| crystal | space group | case | experimental value | theory | cell volume per atom [Å^3/atom] |
|---|---|---|---|---|---|
| Y5Zn2 | C2/c | - | - | DFT (r2SCAN) | 28 |
| geikielite (MgTiO3) | R-3 | - | volume = 10.25 Å³/atom (diffraction) | r2SCAN+rVV10 | 10 |
| tetragonal Ag2MgSiO4 | I-4 | - | - | hybrid DFT (HSE06) | 13 |
| Hf3Al2N | P4132 | - | - | DFT (r2SCAN) | 16 |
| orthorhombic FeNiSi | Pnma | - | - | r2SCAN+rVV10 | 11 |
| orthorhombic ScMg2Pt | Cmcm | - | - | DFT (r2SCAN) | 20 |
| Ag3SeF2 | P21/c | - | - | r2SCAN+rVV10 | 16 |
| Mg2Ag5Sn | Pbam | - | - | MS2 | 18 |
| Ba3Mg4Ag4 | Immm | - | - | DFT (r2SCAN) | 29 |
| Zr48Ge16C | P2 | no spin | - | DFT (r2SCAN) | 21 |
| Y8BiSc7O24 | P-1 | - | - | r2SCAN0 | 12 |
| triclinic Bi3Ta12NbO36 | P1 | - | - | DFT (r2SCAN) | 13 |
| Ba2CaWO6 | Fm-3m | - | Ba2CaWO6 (I4/m): volume = 14.81 Å³/atom (diffraction) | r2SCAN+U | 15 |
| orthorhombic ZnBe15Se8S8 | Fmm2 | - | - | r2SCANh | 16 |
| monoclinic Ag2BiGa2Al7S16 | C2 | - | - | hybrid DFT (HSE06) | 23 |
| cinnabar-type HgTe | - | - | HgTe (F-43m): volume = 33.70 Å³/atom (diffraction) | r2SCAN+rVV10 | 31 |
| AlAsO3 | Pnma | - | - | rev-vdW-DF2 | 10 |
| cubic Sm3Ni3Sb4 | I-43d | - | - | DFT (r2SCAN) | 22 |
| rhombohedral La2MgNiO6 | R-3 | - | - | r2SCAN+rVV10 | 11 |
| rhombohedral K6PdSn2 | R-3m | - | - | DFT (r2SCAN) | 39 |
| monoclinic Ca2RhZn | P21/m | - | - | DFT (r2SCAN) | 24 |
| orthorhombic MgZn2S3 | Cmc21 | - | - | DFT (r2SCAN) | 21 |
| Cd4TeSe2S | I-42m | - | - | r2SCAN+rVV10 | 29 |
| B2S3 | Cmcm | - | B2S3 (P21/c): volume = 20.04 Å³/atom (diffraction) | DFT (r2SCAN) | 23 |
| orthorhombic CaAgSb | Pnma | - | volume = 24.75 Å³/atom (diffraction) | DFT (r2SCAN) | 25 |
| orthorhombic MoOsBe | Pnma | - | - | DFT (r2SCAN) | 12 |
| tetragonal TlCu6S4 | I4/mmm | - | - | DFT (r2SCAN) | 17 |
| InGeTe3 | R-3 | - | - | DFT (r2SCAN) | 33 |
| Sr4Pd5Zn3 | P-6m2 | - | - | revTPSS | 23 |
| Sc3Se | Cmcm | - | - | DFT (r2SCAN) | 21 |
| Li4Mo3O8 | C2 | - | - | r2SCAN+U+rVV10 | 11 |
| rhombohedral Ho2SiI2 | R-3m | - | - | r2SCAN+D4 | 32 |